First-principles data

Within BLYP, rhombohedral potassium cyanide (KCN) (space group R3m) (10 GPa) is found to have a hole mass (harmonic mean over directions) of 3.247 m_e. cubic MgAuSb (space group F$\bar{4}$3m) was studied in DFT-r2SCAN (remark: without LO-TO splitting), where its top optical phonon equals 194 cm-1. Within DFT-PBEsol, CdCeCu2 (space group P63/mmc) is found to have a density of 8.470 g/cm³, a mean distance to the nearest neighbour of 2.701 Å, a lattice constant a of 4.546 Å, a lattice constant c of 8.315 Å and a mean distance from the Cd site to its 6 nearest neighbours of 2.737 Å. orthorhombic Mg$_5$BeNiO$_8$ (space group Immm) was studied in DFT-PBEsol, where its energy of formation equals -2.30 eV/atom. Within DFT-PBEsol, hexagonal Nb$_4$Zn$_3$ (space group P6/mmm) is found to have a lowest optical phonon at the zone centre (negative if imaginary) of 131.8 cm⁻¹. trigonal Nb$_3$TeI$_7$ (space group P3m1) (-1.6% [11$\bar{2}$0] uniaxial strain) was studied in PBEsol+DMFT, where its largest lasting moment of a d shell in the paramagnet equals 0.096 μB and its largest instantaneous moment of a d shell equals 1.686 μB. monoclinic CuH$_3$NBr (space group P2$_1$) was studied in DFT-PBEsol, where its volume equals 12.4 Å³/atom. Within DFT-HSE06, TaNbMo2 (space group Pmmm) (-2% biaxial strain in the (010) plane) is found to have a density of states within about 0.2 eV of the Fermi level of 0.590 states/eV per atom, a mean Fermi velocity of 7.336 10⁵ m/s, an energy relative to the unstrained cell of 12.15 meV/atom and a mean in-plane stress, positive in tension of -6.499 GPa. Within DFT-PBEsol, monoclinic Cs$_2$RbTl$_3$I$_6$ (space group C2/m) (-3.6% biaxial strain parallel to (001)) is found to have a theoretical smallest direct gap of 2.979 eV. Within DFT-PBEsol, orthorhombic VNiAs (space group Pnma) is found to have a volume of 12.6 Å³/atom. Within PBEsol+DMFT, CsMnFeO6 (space group P-31m) (on the lattice of CsMnOsO6) is found to have a largest lasting moment of a d shell in the paramagnet of 2.266 μB and a largest instantaneous moment of a d shell of 2.746 μB. Within DFT-PBEsol, rock-salt sodium fluoride (+0.8% biaxial strain parallel to (001)) (remark: without LO-TO splitting) is found to have a top optical phonon of 253 cm-1. Measurements on unstrained NaF (Fm-3m) find a highest zone-centre phonon of 250.5 cm⁻¹. Within DFT-r2SCAN, rhombohedral W$_5$Al$_2$C$_3$ (space group R$\bar{3}$m) (-3% biaxial strain parallel to (11$\bar{2}$0)) is found to have a density of states within about 0.2 eV of the Fermi level of 0.580 states/eV per atom, an energy relative to the unstrained cell of 32.76 meV/atom and a mean in-plane stress, positive in tension of -13.07 GPa. Within DFT-PBEsol, trigonal Al$_8$P$_3$Sb$_5$ (space group P3m1) is found to have a volume of 25.8 Å³/atom. KBaMo6Se6 (space group P-6) (on the lattice of KBaMo6Te6) was studied in DFT-r2SCAN, where its density of states within about 0.4 eV of the Fermi level equals 0.310 states/eV per atom. trigonal CoCu$_2$ (space group P$\bar{3}$m1) ((0001)-plane biaxial strain: +3%, cell clamped out of plane) was studied in PET-OMat-S (machine-learned potential), where its energy relative to the unstrained cell equals 22.97 meV/atom and its mean in-plane stress, positive in tension equals 9.860 GPa. Within DFT-r2SCAN, Nb2CoAl4 (space group Cm) is found to have a density of 5.436 g/cm³, a mean distance to the nearest neighbour of 2.611 Å, a lattice constant a of 10.55 Å, a lattice constant b of 2.965 Å, a lattice constant c of 7.026 Å and a β of the conventional cell of 101.5 °. trigonal Ba$_3$Mg$_4$Zn$_2$Sb$_6$ (space group P31m) (-0.8% [11$\bar{2}$0] uniaxial strain) was studied in TM, where its theoretical band gap equals 0.62 eV. Ag3Cu7 (space group C2/m) was studied in PET-MAD-S 1.6 (machine-learned potential), where its bulk modulus equals 119 GPa. Within DFT-r2SCAN, tetragonal NaLi$_2$MoO$_4$ (space group I$\bar{4}$2m) is found to have an onset of strong absorption (10 per μm) of 4.713 eV, a reflectance at 589 nm of 13.20 %, a refractive index at 589 nm of 2.100, an extinction coefficient at 589 nm of 0.261, a refractive index at 193 nm of 2.647 and an extinction coefficient at 193 nm of 0.847. rhombohedral Y$_4$HfZr$_3$O$_{14}$ (space group R$\bar{3}$m) ((0001)-plane biaxial strain: +3%, cell clamped out of plane) was studied in WC, where its theoretical band gap equals 3.00 eV. Within AM05, Pd (space group Im-3m) is found to have a density of states within about 0.2 eV of the Fermi level of 1.298 states/eV per atom and a mean Fermi velocity of 4.721 10⁵ m/s. Within DFT-r2SCAN, InNbPt2 (space group P4/mmm) (remark: doubtful) is found to have a mean Fermi velocity of 4.457 10⁵ m/s. Within GFN1-xTB (tight binding), trigonal Sn$_3$Ge$_2$Si$_7$ (space group P3m1) is found to have a volume of 24.7 Å³/atom. Within PET-OMat-S+D3(BJ) (machine-learned potential), rhombohedral BFO (shear strain of +6.75% between the [1$\bar{1}$00] and [0001] directions) is found to have an energy relative to the unstrained cell of 9.026 meV/atom and a shear stress of 3.183 GPa. tetragonal yttrium niobate (YNbO$_4$) (space group P$\bar{4}$m2) was studied in DFT-PBEsol, where its theoretical smallest direct gap equals 2.112 eV. As measured, YNbO4 (C2/c) has a band gap of 4.4 eV (transmittance). monoclinic C$_6$NH$_6$Br$_3$ (space group P2$_1$/m) (-3% biaxial strain parallel to (001)) was studied in vdW-DF-cx, where its mean electron mass equals 2.92 m_e. Within DFT-HSE06, trigonal magnesium metavanadate (MgV$_2$O$_6$) (space group P$\bar{3}$1m) is found to have a theoretical band gap of 2.86 eV. monoclinic Co$_3$CuAl$_4$ (space group P2/m) (+2.4% [001] uniaxial strain) was studied in DFT-r2SCAN, where its longest distance from Co to its first shell of neighbours equals 2.938 Å and its mean transverse strain equals -0.472 %. Within DFT-HSE06, monoclinic PbTiAs$_2$O$_8$ (space group C2/m) (+4.5% biaxial strain parallel to (010)) is found to have a theoretical band gap of 4.24 eV. Within DFT-PBEsol, orthorhombic TiSi$_2$O$_6$ (space group C222) is found to have an energy of formation of -2.92 eV/atom. tetragonal SrCu$_2$O$_2$ (space group I4$_1$/amd) was studied in rigid-ion Morse (force field) (remark: doubtful: it relaxed to a cell whose proportions differ from the given one's by over 8%), where its volume equals 13.7 Å³/atom.